DFT results

* TiMoC [#160]: HISS electronic DOS in a window of about ±0.4 eV centered on the Fermi energy 0.446 states/eV per atom
* AgInGa2 [#123], neutral Ag_In, 32-atom cell: HISS electronic DOS in a window of about ±0.4 eV centered on the Fermi energy 0.328 states/eV per atom
* PdNi3GeSi [#156], Au_Pd, 1 in 6: rev-vdW-DF2 electronic DOS in a window of about ±0.4 eV centered on the Fermi energy 0.502 states/eV per atom
* Ta2CuAl5 [#123], Zn_Cu, 1 in 4: hybrid DFT (HSE06) electronic DOS in a window of about ±0.4 eV centered on the Fermi energy 0.336 states/eV per atom
* L10 NiPt: r²SCAN+SOC electronic DOS in a window of about ±0.4 eV centered on the Fermi energy 1.085 states/eV per atom, highest spin moment of any atom 0.889 μB, largest orbital moment magnitude on any atom 0.070 μB; vs experiment: Ni0.5Pt0.5 (alloy, Fm-3m): ordered moment 0.28 μB (for Ni, magnetic diffuse neutron scattering)
* Hf8C2N3 [#12], neutral Vac_C, 26-atom cell: hybrid DFT (HSE06) electronic DOS in a window of about ±0.4 eV centered on the Fermi energy 0.350 states/eV per atom
* Y2Al [Pnma]: hybrid DFT (HSE06) electronic DOS in a window of about ±0.4 eV centered on the Fermi energy 0.689 states/eV per atom
* Hf2TaS4Se2 [#156], Y_Ta, 1 in 4: HSEsol electronic DOS in a window of about ±0.4 eV centered on the Fermi energy 0.154 states/eV per atom
* hexagonal ZrO: rMS-RPBEl electronic DOS in a window of about ±0.4 eV centered on the Fermi energy 0.068 states/eV per atom
* NaCl-type ThC: hybrid DFT (HSE06) electronic DOS in a window of about ±0.4 eV centered on the Fermi energy 0.247 states/eV per atom
* Ti8Al4CN3 [P-3m1], O substituting for N (site 2 of 2), 11.1% O: DFT (LDA) electronic DOS in a window of about ±0.4 eV centered on the Fermi energy 0.447 states/eV per atom
* NbWSiC3 [#156], neutral Nb_Si, 24-atom cell: r²SCAN-L (remark: doubtful: the average over energy may be far from the value at the Fermi level itself, and can even change the other way) electronic DOS in a window of about ±0.4 eV centered on the Fermi energy 0.413 states/eV per atom